Calculated properties

| crystal | symmetry | case | measured | functional | electron affinity (EA) [eV] |
|---|---|---|---|---|---|
| chalcopyrite silver indium selenide | I-42d | (110) surface plane, 8.6 Å film | - | r²SCAN | 4.5 |
| Ge2BiSbTe5 | Cm | (010) surface, 12.1 Å film | - | r²SCAN | 4.0 |
| wurtzite lithium bromide | - | (10-10) surface plane, 14.3 Å film | - | GGA-PBEsol | 2.3 |
| alpha-tin selenide | - | nanosheet, 1 layer | SnSe (orthorhombic (GeS-type, Pnma)): electron affinity = 4.03 eV ((100) face, photoemission plus optical absorption) | rev-vdW-DF2 | 3.5 |
| Bi2SrO6 | P-31m | (11-20) surface plane, 8.4 Å film | - | DFT-LDA | 6.3 |
| PtTiSi2 | Pmn21 | (100) surface plane, 3.6 Å film | - | DFT-LDA | 4.1 |
| SnGeO4 | - | (010) film, about 7 Å thick (on the ordered crystal's own axes) | - | GGA-PBE | 6.3 |
| ZnCuO2 | Pmma | (110) surface plane, 7.9 Å film | - | r²SCAN+D3(BJ)-ATM | 4.6 |